DFT results

formula, space group, case, theory, remark, result, measured
(010) CeCoC2 surface, Cc, 5.2 Å film, r2SCAN+rVV10, -, electron affinity 3.08 eV, -
Ge9Si, I-4, "Ge_Si^{0}, 40-atom cell, Si-rich", SevenNet-l3i5 (machine-learned potential), -, formation energy 0.02 eV, -
La8AsTe4S3, R-3m, "O substituting for S, 1 in 6", PBEsol, -, substitution energy -0.26 eV, -
(100) Zr3As2 surface, Pnma, 10.5 Å film, LDA, -, work function 4.07 eV, -
SiS2, -, 2D slab, HSE06, -, theoretical widest gap near the Fermi level 2.333 eV; theoretical gap between filled and empty levels 2.333 eV, -
Mg2CdTe3, Cc, -, r2SCAN+D3(BJ)-ATM, -, formation energy -0.87 eV/atom, -
RhSn2, I4/mcm, -, r2SCAN, -, volume 19.7 Å³/atom, volume = 19.25 Å³/atom (diffraction)
HgMg2Se2Te, P3m1, -, HSE06, -, volume 29.4 Å³/atom, -
Sc2GeTe, P6_3/mmc, "P_Ge, 1 in 8", BEEF-vdW, doubtful: it includes the strain energy of another functional's geometry, substitution energy -1.60 eV, -
CaScSb, I4/mmm, "(001) surface, 16.0 Å film", mBEEF, doubtful: it includes the strain energy of another functional's geometry, surface energy 0.44 J/m2, -
Ga3P2As, Cc, "As_Ga^{0} (site 2 of 3), 36-atom cell", r2SCAN, -, mean outward shift of the defect site's first shell of neighbours 0.140 Å; largest shift of a host atom 0.172 Å, -
(0001) Fe9PtPd2 surface, P-3m1, 6.4 Å film, PBEsol+DMFT, -, largest lasting moment of a d shell in the paramagnet 2.528 μB; largest instantaneous moment of a d shell 2.764 μB, -
Hf9TiIn2, P4/mmm, "In_i^{0}, 24-atom cell", HSE06, -, density of states within about 0.4 eV of the Fermi level 0.674 states/eV per atom, -
TiZnGa, P6_3/mmc, -, PET-MAD-S 1.6 (machine-learned potential), -, volume 15.2 Å³/atom, -
CdZnSe2, R3m, "Cd_Zn^{0} (site 1 of 2), 32-atom cell", r2SCANh, -, theoretical widest gap near the Fermi level 1.756 eV; theoretical gap between filled and empty levels 1.756 eV, "undoped CdZnSe2 (alloy, F-43m): band gap = 2.1 eV (experimental value quoted from Adachi's 2009 compilation)"
(101) MgHf2Ir3 surface, P4/mmm, 15.0 Å film, r2SCAN+SOC, -, work function 3.64 eV, -